- Si3GeN4 (No. 6): GGA-PBEsol static ε_r 9.0
- AlSnSeS (No. 46): TM ΔH_f -0.68 eV per atom
- AgPtSb (F-43m): mBEEF density of states N(E) averaged over approximately E_F ± 0.2 eV 0.457 states/eV per atom, ⟨v_F⟩ 8.839 10⁵ m/s
- Fe2PtPd (No. 123): DFT-LDA magnetization M 1.54 μB per atom
- CaCu2SiS4 (No. 121), uniaxially strained by -0.8% along [100]: GGA-PBEsol static ε_r 10.6
- chalcopyrite cadmium tin diphosphide (No. 122): GGA-PBEsol Hill-averaged shear modulus G_H 30.16 GPa, isotropic Young's modulus in the Voigt–Reuss–Hill (VRH) scheme 78.34 GPa, elastic tensor component C11 91.06 GPa, elastic tensor component C12 51.70 GPa, elastic tensor component C13 52.25 GPa
- boron nitride (No. 216), uniaxially strained by -1.2% along [001]: r²SCAN lowest zone-center optical phonon frequency (negative if imaginary) 1047 1/cm, Tr(κ_L)/3 at 300 K 875.7 W m⁻¹ K⁻¹, lattice thermal conductivity perpendicular to the c axis at 300 K 883.0 W m⁻¹ K⁻¹, c-axis phonon thermal conductivity κ_ph at T = 300 K 861.2 W m⁻¹ K⁻¹, average κ_L at 300 K (isotopically pure) 1965 W m⁻¹ K⁻¹; vs measured: unstrained BN (cubic, F-43m): thermal conductivity 748 W/(m K) (300 K), thermal conductivity 6 W/(cm K) (polycrystal); unstrained BN (zinc blende, F-43m): thermal conductivity 7.4 W/(cm K) (300 K, highest experimentally achieved)
- Ta2WVC4 (Cmmm): rev-vdW-DF2 density of states N(E) averaged over approximately E_F ± 0.2 eV 0.444 states/eV per atom
- RuPtO4 (No. 65): SevenNet-0 (machine-learned potential) lowest zone-center optical phonon frequency (negative if imaginary) 109.9 1/cm
- Na2AgAuF8 (No. 69): PET-MAD-S 1.6 (machine-learned potential) θ_D from elastic constants 284.1 K
- Ta2Nb2AsN3 (No. 25), +1.6% (001) biaxial strain, out-of-plane dimension fixed: r²SCAN (remark: without LO-TO splitting) ω_max(Γ) 531 1/cm
- Cd2GeSiN4 (I-4): r2SCAN+D3(BJ) V/N 12.3 Å³ per atom
- Cs3Ag2Cl2Br3 (No. 139): HSE V/N 38.3 Å³ per atom
- trirutile magnesium ditantalate: r²SCAN V/N 11.4 Å³ per atom; vs measured: volume 11.38 Å³/atom (diffraction)
- BeHgZn2S4 (No. 160): r²SCAN ΔH_f -0.79 eV per atom
- WSTe (P-3m1), +0.8% biaxial strain in the (0001) plane: GAM computed lowest direct bandgap 1.426 eV